Calculations on C1 Hf1 N1 Nb1 (space group P2/m, no. 10) with SevenNet-l3i5 (machine-learned potential) yield a mean atomic volume of 11.6 Å^3/atom.

With SevenNet-l3i5+D3(BJ) (machine-learned potential), we obtain for ordered In0.25Ga0.75Se (space group P3m1, no. 156) (-0.5% equibiaxial strain in (0001)) a mean atomic volume of 25.5 Å^3/atom.

In the lab, ZrSi (Pnma) shows a volume of 17.41 Å³/atom (diffraction). With GGA-PBE, we obtain for α-ZrSi a mean atomic volume of 17.8 Å^3/atom.

Calculations on ordered PbTi0.5Zr0.5O3 (space group P4/mmm, no. 123) with SevenNet-0 (machine-learned potential) yield a mean atomic volume of 13.7 Å^3/atom.

With GGA-PBEsol, we obtain for Hf1 O8 Sn3 (space group R-3, no. 148) a mean atomic volume of 11.5 Å^3/atom.

As measured, RbCl (Fm-3m) at ambient pressure has a volume of 35.60 Å³/atom (diffraction). With MS2, we obtain for rock-salt RbCl (space group Fm-3m) (at 0.5 GPa) a mean atomic volume of 35.0 Å^3/atom.

Calculations on Nb1 O6 Pb2 Sn1 (space group P4/mmm, no. 123) (external pressure of 9 GPa) with GGA-PBE yield a mean atomic volume of 13.3 Å^3/atom.

With PBE+D3(BJ), we obtain for S1 Se1 Ti1 (space group P-6m2, no. 187) a mean atomic volume of 19.6 Å^3/atom.

Calculations on L12 ScAl3 (space group Pm-3m) (+0.75% biaxial strain in the (001) plane) with GGA-PBE yield a mean atomic volume of 17.5 Å^3/atom.

Calculations on CoRh3 (space group Cmmm) with SevenNet-0 (machine-learned potential) (remark: doubtful: it relaxed to a cell whose proportions differ from the given one's by over 8%) yield a mean atomic volume of 13.4 Å^3/atom.

In experiments on TaRu (Pm-3m), the volume is 16.19 Å³/atom (diffraction). Calculations on B2 TaRu (space group Pm-3m) with revPBE yield a mean atomic volume of 16.2 Å^3/atom.

Calculations on Hf2ZrNbO8 (space group P-4m2) (-0.5% biaxial strain in the (110) plane) with GGA-PBEsol yield a mean atomic volume of 10.7 Å^3/atom.